Simulation summary

Ca2ZrSnO6 (space group P4/mmm)
functional: MACE-MPA-0 (machine-learned potential)
elastic constant C44: 60.43 GPa

KHfAsCl₂ (space group #187)
functional: PET-OMat-S (machine-learned potential)
elastic constant C44: 14.38 GPa

InGa₄As₂Sb₃ (space group #160)
functional: PET-OMat-S (machine-learned potential)
elastic constant C44: 25.17 GPa

MnCuGa₂ (space group #123)
functional: PET-OMat-S (machine-learned potential)
elastic constant C44: 47.85 GPa
Poisson's ratio (Hill average): 0.317
longitudinal speed of sound in a polycrystal: 4.677 km/s
transverse speed of sound in a polycrystal: 2.420 km/s
elastic Debye temperature: 338.5 K

Ga₃AlN₃Sb (space group #156)
functional: MACE-MPA-0 (machine-learned potential)
elastic constant C44: 11.43 GPa

FeIr₃Sn₄ (space group #146)
functional: PET-OMat-S (machine-learned potential)
remark: not the ground state
elastic constant C44: 48.85 GPa

AuGaAl (space group #216)
functional: GGA-PBEsol
elastic constant C44: 40.20 GPa

In3PAsSb (space group P3m1)
functional: PET-OMat-S (machine-learned potential)
elastic constant C44: 18.97 GPa
Poisson's ratio (Hill average): 0.293
Vickers hardness (empirical estimate): 3.225 GPa
longitudinal speed of sound in a polycrystal: 3.764 km/s
transverse speed of sound in a polycrystal: 2.038 km/s
elastic Debye temperature: 216.0 K

Sn₃STe₂ (space group #164), in the Pb₃STe₂ lattice
functional: GGA-PBE
elastic constant C44: 29.79 GPa
Poisson's ratio (Hill average): 0.215
longitudinal speed of sound in a polycrystal: 3.315 km/s
transverse speed of sound in a polycrystal: 1.997 km/s
elastic Debye temperature: 206.1 K

alpha-cristobalite silica
functional: r²SCAN
elastic constant C44: 75.28 GPa
Poisson's ratio (Hill average): -0.237
longitudinal speed of sound in a polycrystal: 5.541 km/s
transverse speed of sound in a polycrystal: 4.277 km/s
elastic Debye temperature: 560.2 K
experiment: C44 = 67.2 GPa (Brillouin scattering), Poisson's ratio = -0.16 (α-cristobalite, average over directions), Debye temperature = 475 K (cristobalite, low-temperature limit); SiO2 (amorphous): longitudinal speed of sound = 5968 m/s (293 K, fused silica); SiO2 (amorphous, fused quartz): transverse speed of sound = 3764 m/s

Zn₄SSeTe₂ (space group #111)
functional: PET-OMat-S+D3(BJ) (machine-learned potential)
elastic constant C44: 32.50 GPa
Poisson's ratio (Hill average): 0.309
longitudinal speed of sound in a polycrystal: 4.083 km/s
transverse speed of sound in a polycrystal: 2.147 km/s
elastic Debye temperature: 246.1 K

IrCuAl₆ (space group #187)
functional: PET-MAD-S 1.6 (machine-learned potential)
elastic constant C44: 30.52 GPa
Poisson's ratio (Hill average): 0.435

Sn₃GeSi₂ (space group #156)
functional: SevenNet-l3i5 (machine-learned potential)
elastic constant C44: 18.75 GPa
Poisson's ratio (Hill average): 0.304
Vickers hardness (empirical estimate): 3.276 GPa
longitudinal speed of sound in a polycrystal: 4.031 km/s
transverse speed of sound in a polycrystal: 2.139 km/s
elastic Debye temperature: 233.5 K

Ba₂ZrPbO₆ (space group #123)
functional: SevenNet-l3i5 (machine-learned potential)
elastic constant C44: 65.53 GPa
Poisson's ratio (Hill average): 0.257
longitudinal speed of sound in a polycrystal: 5.663 km/s
transverse speed of sound in a polycrystal: 3.240 km/s
elastic Debye temperature: 426.1 K

cubic antiperovskite Ca₃NSb, in the Ca₃NBi lattice
functional: GGA-PBEsol
elastic constant C44: 50.17 GPa
Poisson's ratio (Hill average): 0.157
longitudinal speed of sound in a polycrystal: 5.748 km/s
transverse speed of sound in a polycrystal: 3.666 km/s
elastic Debye temperature: 423.0 K

HgZnSiS₄ (space group #82)
functional: PET-OMAD-S (machine-learned potential)
elastic constant C44: 29.92 GPa